First-principles data

With WC, we obtain for CoAuCu [P3m1] ((11-20) in-plane biaxial strain of +3%) an atomic volume of 14.0 Å³ per atom.
With DFT (PBEsol), we obtain for TaIrSi [F-43m] an atomic volume of 17.1 Å³ per atom. In the lab, TaIrSi (Pnma) shows a volume of 14.64 Å³/atom (diffraction).
With AM05, we obtain for SnGeTe [P4/nmm] an atomic volume of 26.1 Å³ per atom.
With DFT (PBEsol), we obtain for CuGaO2 [C2/m] an atomic volume of 10.9 Å³ per atom. As measured, CuGaO2 (R-3m) has a volume of 11.32 Å³/atom (diffraction).
Calculations on VCu3 [Fm-3m] with BLYP yield an atomic volume of 13.0 Å³ per atom.
Calculations on PtRhAl2 [I4/mmm] with vdW-DF2 yield an atomic volume of 15.0 Å³ per atom.
With PBEsol+D3(BJ), we obtain for SrLiAs [P63/mmc] an atomic volume of 21.9 Å³ per atom. Experiment gives SrLiAs (Pnma) a volume of 23.13 Å³/atom (295 K, diffraction).
Calculations on NaBi2TaO6 [R3] ((10-10) in-plane biaxial strain of +3%) with SevenNet-l3i5 (machine-learned potential) yield an atomic volume of 15.5 Å³ per atom.
With DFT (PBEsol), we obtain for HgBiP [R3m] an atomic volume of 26.2 Å³ per atom.
Calculations on TiZn [Cmmm] with TM yield an atomic volume of 15.0 Å³ per atom.
Calculations on ordered In0.5Ga2.5BSb4 [R3m] (-2% uniaxial strain parallel to [11-20]) with HISS yield an atomic volume of 26.0 Å³ per atom.
With HSE06 hybrid DFT, we obtain for Si3Ge7 [R3m] (-1% biaxial strain in the (0001) plane) an atomic volume of 21.7 Å³ per atom.
With HSE06+D3(BJ), we obtain for K2ThBr6 [P-31m] (+1% uniaxial strain parallel to [11-20]) an atomic volume of 37.8 Å³ per atom.
With PET-OMat-S (machine-learned potential), we obtain for Ba2In6BiSb [Amm2] (remark: doubtful: it relaxed to a cell whose proportions differ from the given one's by over 8%) an atomic volume of 34.2 Å³ per atom.
Calculations on Heusler YAu2In with HSE06 hybrid DFT yield an atomic volume of 21.0 Å³ per atom. Experimentally, it has a volume of 20.47 Å³/atom (diffraction).
Calculations on lead fluoride (PbF2) [Fm-3m] with optPBE-vdW yield an atomic volume of 18.0 Å³ per atom. Experiment gives it a volume of 17.38 Å³/atom (diffraction).
With HSE06 hybrid DFT, we obtain for ordered In0.5Al0.5BP2 [Pmm2] (P = 5 GPa) an atomic volume of 16.0 Å³ per atom.
With r2SCAN meta-GGA, we obtain for TaGaP [P4/nmm] an atomic volume of 15.8 Å³ per atom.
With MACE-MPA-0 (machine-learned potential), we obtain for Na2CdSnSe2S2 [C2] an atomic volume of 29.5 Å³ per atom.
Calculations on ordered Hf0.5Ti0.5Se3 [Pm] with r2SCAN+D3(BJ) yield an atomic volume of 22.6 Å³ per atom.
With DFT (PBEsol), we obtain for Zr3CoNi2Zn3 [P-62m] an atomic volume of 15.0 Å³ per atom.
With HSE12s, we obtain for iridium monosilicide (IrSi) [P21/c] an atomic volume of 13.5 Å³ per atom. When IrSi (Pnma) is measured, the volume is 13.99 Å³/atom (diffraction).
Calculations on Mg7S3Te4 [Imm2] with r2SCAN meta-GGA yield an atomic volume of 28.5 Å³ per atom.
Calculations on Li2AgZn [P4/mmm] (P = 6 GPa) with SOGGA yield an atomic volume of 13.0 Å³ per atom.
With PET-OMAD-S (machine-learned potential), we obtain for Ti4GaSn [P-6m2] ((11-20) in-plane biaxial strain of -1.5%) an atomic volume of 16.4 Å³ per atom.
Calculations on BaLaCuO4 [I4mm] ((001) in-plane biaxial strain of +1%) with MACE-MPA-0 (machine-learned potential) yield an atomic volume of 14.7 Å³ per atom.
With PBEsol+U, we obtain for BeCuAuSiSe4 [I-4] an atomic volume of 20.6 Å³ per atom.
With DFT (PBEsol), we obtain for Fe2Al3Ga [C2] (+0.5% biaxial strain in the (001) plane) an atomic volume of 12.6 Å³ per atom.
Calculations on YZr5Al4 [P4/mmm] with PET-OMat-S (machine-learned potential) yield an atomic volume of 20.8 Å³ per atom.
With r2SCAN meta-GGA, we obtain for Cs6OTe2 [P-3m1] an atomic volume of 43.1 Å³ per atom.
With DFT (PBEsol), we obtain for SiTeS [I212121] an atomic volume of 27.3 Å³ per atom.
With CHGNet 0.3.0+D3(BJ) (machine-learned potential), we obtain for F [P63/m] (at 2 GPa) (remark: doubtful: it relaxed to a cell whose proportions differ from the given one's by over 8%) an atomic volume of 11.7 Å³ per atom.